DFT results

In experiments on ZnGeN2 (Pna21), the volume is 11.40 Å³/atom (diffraction). According to PBEsol, ZnGeN<sub>2</sub> (No. 156) has an average volume per atom of 12 Å³/atom.

At the PBEsol level, Co<sub>2</sub>AgPd<sub>2</sub>Si<sub>5</sub> (No. 99) shows an average volume per atom of 13 Å³/atom.

At the PBE level, ScInN<sub>2</sub> (No. 166) (at 6 GPa) shows a computed min. direct gap of 2.574 eV.

At the r²SCAN level, ZrTiSn<sub>2</sub>S<sub>8</sub> (No. 12) shows a min. Sn–1NN distance of 2.548 angstrom and a longest Sn–neighbour distance in the first coordination sphere of 2.613 angstrom.

According to GW (G₀W₀@PBE), Si<sub>2</sub>CO<sub>6</sub> (No. 5) (under uniaxial strain of +2.4% in the [010] direction) has a computed min. direct gap of 9.444 eV.

As measured, BaHfN2 (P4/nmm) has a band gap of 2.17 eV (polycrystal, optical absorption edge). According to PW91, BaHfN<sub>2</sub> (No. 160) has a computed energy gap of 1.7 eV.

At the PBE level, SnSiGe<sub>2</sub> (No. 166) ((0001) biaxial strain, ε = +1.5%) shows an average volume per atom of 26 Å³/atom.

According to TPSS, CdSnSe<sub>2</sub> (No. 99) has a density of electronic states g(E) within roughly 0.2 eV on either side of the Fermi level of 0.186 states/eV per atom and a mean magnitude of the group velocity on the Fermi surface of 4.394 10⁵ m/s.

According to PBE, TiPtAl<sub>2</sub> (No. 225) (under uniaxial strain of -0.5% in the [110] direction) has a density of electronic states g(E) within roughly 0.2 eV on either side of the Fermi level of 0.673 states/eV per atom, a mean magnitude of the group velocity on the Fermi surface of 2.904 10⁵ m/s, a spin polarisation near the Fermi level of 64.97 %, a largest atomic spin magnetic moment of 1.326 μB, a strain energy of 0.169 meV per atom and a longitudinal stress in uniaxial tension (+) or compression (−) of -0.733 GPa.

According to LDA, SnSiO<sub>4</sub> (No. 216) (remark: without LO-TO splitting) has a highest phonon wavenumber at q = 0 (without LO–TO splitting) of 1085 cm^-1.

According to PBE, Sr<sub>2</sub>ZrSnO<sub>6</sub> (No. 87) (at 6 GPa) has a computed energy gap of 4.2 eV.

According to MACE-MPA-0 (machine-learned potential), LiCrAsCl (No. 156) has an incompressibility of 41 GPa.

At the PBEsol level, rutile TaO<sub>2</sub> shows a density of electronic states g(E) within roughly 0.2 eV on either side of the Fermi level of 0.395 states/eV per atom.

At the r²SCAN level, Au<sub>2</sub>InSb (No. 11) shows a formation energy per atom of -0.1 eV per atom.

According to GW (G₀W₀@PBE), CsNbO3 (Amm2) has a computed energy gap of 5.8 eV.

At the SevenNet-0 (machine-learned potential) level, MgZnGa<sub>4</sub>N<sub>4</sub>F<sub>4</sub> (No. 216) (remark: without LO-TO splitting) shows a highest phonon wavenumber at q = 0 (without LO–TO splitting) of 610 cm^-1.

At the PBEsol level, ZrTiSi4 (F222) (+1.6% biaxial strain in the (010) plane, other dimensions held) shows a density of electronic states g(E) within roughly 0.2 eV on either side of the Fermi level of 0.362 states/eV per atom, a strain energy of 9.404 meV per atom and an average in-plane stress (tensile positive) of 6.391 GPa.

According to r²SCAN, HfMoAs<sub>2</sub>O<sub>2</sub> (No. 12) has a density of electronic states g(E) within roughly 0.4 eV on either side of the Fermi level of 0.266 states/eV per atom.

At the RPBE level, Na<sub>2</sub>O (No. 224) shows a computed min. direct gap of 0.688 eV.

At the r²SCAN level, Ag<sub>2</sub>PdSn (No. 6) (under uniaxial strain of -3% in the [001] direction) shows a density of electronic states g(E) within roughly 0.2 eV on either side of the Fermi level of 0.324 states/eV per atom.

At the PBEsol level, ScTaO<sub>4</sub> (No. 4) ((100) biaxial strain, ε = +3%) shows an electron effective mass m* of 1.55 mₑ.

Measurements on NaNO2 (Imm2) find an optical gap of 3.22 eV (77 K, optical absorption onset). According to HSE06@PBE, NaNO<sub>2</sub> (No. 44) has a computed energy gap of 4.4 eV.

At the mBJ level, Al<sub>4</sub>GaP<sub>4</sub>Sb (No. 8) ((001) biaxial strain, ε = -1.5%) shows a computed min. direct gap of 1.234 eV.

According to PBEsol, PbGe5 (C2/m) (+1.5% uniaxial strain along [100]) (remark: doubtful) has a strain energy of 1.424 meV per atom.